First-principles data

Compound; Symmetry; Method; Bulk modulus [GPa]; experiment
Pd3CuAg2; P-3m1; DFT-HSE06; 128; -
RbRhTe2; R3m; PET-MAD-S 1.6+D3(BJ) (machine-learned potential); 48; -
HfTaCu; P4/mmm; DFT-PBEsol; 162; -
ZnSbAs; P3m1; rev-vdW-DF2; 52; -
CsK3S2; P-4m2; GAM; 17; -
TiNbAlC; P-6m2; DFT-PBEsol; 169; TiNbAlC (alloy, P63/mmc): bulk modulus = 183 GPa (synchrotron XRD in diamond anvil cell)
Ti4Al3; P6/mmm; MACE-MPA-0 (machine-learned potential); 123; -
In2GaAsBi2; Imm2; PET-MAD-S 1.6 (machine-learned potential); 41; -
Au2InAlS2Se2; P1; DFT-PBEsol; 34; -
LaCoNiP2; I-4m2; DFT-HSE06; 106; -
In2PSb; C2/m; DFT (LDA); 70; -
BeSiAs2; Pna21; DFT-PBEsol; 82; -